DFT (r2SCAN) predicts that Cu12Ni5La2 in R-3m has an electrons per atom (filled shells, La 5d) of 2.5, a band centre from the Fermi level (filled shells, La 5d) of -3.00 eV, an electrons per atom (filled shells, La 4f) of 0.2, a band centre from the Fermi level (filled shells, La 4f) of -2.20 eV, an electrons per atom (filled shells, Ni 3d) of 8.9 and a band centre from the Fermi level (filled shells, Ni 3d) of -1.68 eV. DFT (r2SCAN) predicts that Pt5CaAs in R-3 has a resistivity times mean free path along worst axis of 29.4 ×10⁻¹⁶ Ω m². DFT (r2SCAN) predicts that AuNiLa in P21/c has a states at Fermi level with spin-orbit coupling of 0.58 per eV per atom. When CaCu3Mn4O12 (Im-3) is measured, the volume is 9.49 Å³/atom (diffraction). r2SCAN+U gives quadruple perovskite CaCu3Mn4O12 in Im-3 a volume of 9.3 Å³/atom. hybrid DFT (HSE06) predicts that ScBa3Sb3 in P21/c has a calculated least direct gap of 1.64 eV, a calculated band gap with spin-orbit coupling of 1.55 eV and a calculated least direct gap with spin-orbit coupling of 1.60 eV. Measurements on IrI3 (C2/m) find a band gap of 1.49 eV (powder, 295 K, diffuse reflectance). hybrid DFT (HSE06) predicts that iridium(III) iodide in C2/m has a calculated band gap of 2.24 eV. DFT (r2SCAN) predicts that In5Rh in I4/mcm has a volume of 22.5 Å³/atom. hybrid DFT (HSE06) predicts that C18H6F10 in P-1 has a calculated band gap of 2.34 eV. DFT (r2SCAN) predicts that Mn2As in Pnma has a magnetic moment of 0.31 μB/atom. DFT (r2SCAN) predicts that Ru3Y2Ge in R-3m has a magnetisation of 0.22 T and a spin polarisation at Fermi level of -3 %. DFT (r2SCAN) predicts that Sc4NiRu2Zn in R-3m has a width of hyperbolic range of 0.00 eV and a mean interband ε2 from 800 to 2500 nm of 43. r2SCAN + SOC predicts that CuNa2KBr4 in Cmcm has a valence spin splitting of 0.00 meV, a valence spin splitting coefficient α of 0.00 eV Å, a conduction spin splitting of 0.00 meV and a conduction spin splitting coefficient α of 0.00 eV Å. r2SCAN+rVV10 gives Y4CBi2 in I4/mmm a formation energy of -0.84 eV/atom. r2SCAN shifted to the HSE06 gap predicts that PtZn2O4 in P4322 has a refractive index at 589 nm (across c) of 2.34 and a refractive index at 589 nm (along c) of 2.35. DFT (r2SCAN) gives RuScY in I4mm a unscreened plasma energy of free electrons of 2.97 eV, a least unscreened plasma energy over polarisations of 2.13 eV, a lowest plasmon of 12.18 eV, a plasmonic quality −ε1/ε2 at 633 nm of 0.02, a sunlight absorbed by an opaque piece of 46 % and a daylight through a 10 nm film of 30 %. DFT (r2SCAN) predicts that Sn2AuPd in P-3m1 has a resistivity times mean free path along worst axis of 12.8 ×10⁻¹⁶ Ω m².